Task: estimate the HSE06@PBE result for a 2D sheet of HfZrSe4.
Answer: computed lowest direct band-gap energy E_dir 1.237 eV

Q: What does PBE0@PBE give for monoclinic Ba2BiTaO6?
A: The computed lowest direct band-gap energy E_dir is 4.326 eV.
Experiment gives Ba2BiTaO6 (R-3) a band gap of 3.2 eV (film, 40 nm, optical absorption).

Q: What does DFT-r2SCAN give for Hf3SnO8 (space group P4/mmm) (on the lattice of Hf3GeO8)?
A: The computed lowest direct band-gap energy E_dir is 2.645 eV.

Q: What does DFT-HSE06 give for MgSn2O5 (space group Cmcm) (external pressure of 5 GPa)?
A: The computed lowest direct band-gap energy E_dir is 3.872 eV.

Task: estimate the PBE+D3(BJ) result for NaBiO2 (space group C2/c).
Answer: computed lowest direct band-gap energy E_dir 0.954 eV

Task: estimate the DFT (LDA) result for WSSe (space group R3m) (external pressure of 2 GPa).
Answer: computed lowest direct band-gap energy E_dir 1.829 eV
In experiments on WSSe (alloy, P63/mmc), the optical gap is 1.77 eV (1 layer, micro-photoluminescence peak).

Q: What does PBEsol+SOC give for Sr2HfSnO6 (space group P4/mmm) (external pressure of 6 GPa)?
A: The computed lowest direct band-gap energy E_dir is 4.074 eV.

Q: What does HSE06@PBE give for a 2D sheet of In4Te2SeS (-1.5% uniaxial strain along the shortest lattice vector)?
A: The computed lowest direct band-gap energy E_dir is 1.527 eV.